Computed values

cubic aluminium antimonide(110) surface, 11.0 Å slab / PBEsol+D3 / electron affinity: 4.20 eV; vs experiment: electron affinity 3.65 eV (single crystal, (110) face, photoelectric threshold minus gap)
ordered MoTe₀.₅S₁.₅, two-dimensional (2D) nanosheet / HSE03 / electron affinity: 3.88 eV
KO4Cl (Pnma), (001) surface, 3.6 Å film / PBE+D3(BJ) / electron affinity: 1.79 eV
Ge₂BiSbTe₅(010) surface (#8), 12.1 Å slab / DFT (PBEsol) / electron affinity: 4.10 eV
GeSb₂SeTe₃, neutral Se vacancy in a sheet, 28 atoms/cell / DFT-LDA (remark: doubtful) / electron affinity: 4.30 eV
rock-salt lithium chloride(001) surface (#225), 12.9 Å slab / DFT (PBE) / electron affinity: 1.23 eV
BiSbSe₃(100) surface (#62), 17.4 Å slab / optB86b-vdW / electron affinity: 4.57 eV
BiAuO3 (Ama2), (010) surface, 19.8 Å film / DFT (PBE) / electron affinity: 4.63 eV
Cu2GeSe3 (Cc), (010) surface, 17.6 Å film / DFT (PBEsol) / electron affinity: 4.78 eV
InGa₂As₃(100) surface (#44), 4.1 Å slab / PBE0@PBE / electron affinity: 3.02 eV
Rb4HCl3 (P4/mmm), (110) surface, 16.2 Å film / PBE0@PBE / electron affinity: 0.51 eV
w-boron nitride(10-10) surface, 13.2 Å slab / DFT (PBE) / electron affinity: 2.60 eV; vs experiment: BN (cubic, F-43m): electron affinity -0.3 eV
Sc₂Ge₂Se₅ (#164), two-dimensional (2D) nanosheet, number of layers: 1 / HSE06 hybrid DFT / electron affinity: 4.97 eV
Cd₂ZnSeTe₂(010) surface (#44), 8.7 Å slab / PBE0@PBE / electron affinity: 3.30 eV
SnSb₂Te₄, two-dimensional (2D) nanosheet / DFT (PBEsol) / electron affinity: 4.29 eV
scheelite-type lead tungsten oxide(001) surface (#88), 14.9 Å slab / DFT (PBE) / electron affinity: 3.93 eV
ordered AlTe₀.₅Se₀.₅, two-dimensional (2D) nanosheet / DFT (PBE) (remark: doubtful) / electron affinity: 3.63 eV
elemental phosphorus (P), substitutional Sb atom in a sheet, 1 in every 32 substituted / r2SCAN+rVV10 (remark: doubtful) / electron affinity: 4.37 eV
GeSi₂N₄(010) surface (#11), 4.4 Å slab / DFT-LDA / electron affinity: 5.50 eV
Ga5P2As3 (Imm2), (100) surface, 5.9 Å film / r2SCAN meta-GGA / electron affinity: 4.83 eV
ordered In₀.₅Ga₀.₅Te₀.₇₅Se₀.₂₅, two-dimensional (2D) nanosheet / DFT (PBE) (remark: doubtful) / electron affinity: 3.68 eV
sodium zinc antimonide (NaZnSb), slab cut parallel to the (100) plane, ≈9 Å thick, Zn → Sn substitution at the outermost Zn sites / DFT (PBEsol) / electron affinity: 3.51 eV
ordered In₀.₆Ga₀.₄Sb(100) surface (#5), 15.1 Å slab / DFT (PBEsol) / electron affinity: 4.19 eV
orthorhombic stannous selenide (#62), two-dimensional (2D) nanosheet, number of layers: 1 / LAK / electron affinity: 2.96 eV; vs experiment: SnSe (orthorhombic (GeS-type, Pnma)): electron affinity 4.03 eV ((100) face, photoemission plus optical absorption)
LiC (Immm), (010) surface, 21.7 Å film / HSE06@PBE / electron affinity: 3.19 eV
Y₄CdAs₄S(11-20) surface (#160), 6.8 Å slab / DFT-LDA / electron affinity: 3.42 eV
boron monophosphide (BP), two-dimensional (2D) nanosheet / DFT (PBE) / electron affinity: 4.23 eV
zinc-blende aluminium arsenide(110) surface, 8.1 Å slab / PBEsol+D3(BJ) / electron affinity: 4.18 eV; vs experiment: AlAs (F-43m): electron affinity 3.5 eV (approximate value)
low cristobalite (silicon(IV) oxide), (001) surface plane, 8.8 Å slab / PBE+rVV10L / electron affinity: 4.56 eV; vs experiment: SiO2 (amorphous): electron affinity 0.9 eV (298 K)
beta-trisilicon tetranitride(0001) surface (#176), 5.8 Å slab / HSE06@PBE / electron affinity: 3.35 eV; vs experiment: Si3N4 (amorphous): electron affinity 2.1 eV
ordered Cd₀.₅Hg₀.₅S(100) surface (#31), 12.7 Å slab / r2SCAN meta-GGA / electron affinity: 4.51 eV
ScGaAlN₃(010) surface (#44), 8.8 Å slab / r2SCAN meta-GGA / electron affinity: 2.28 eV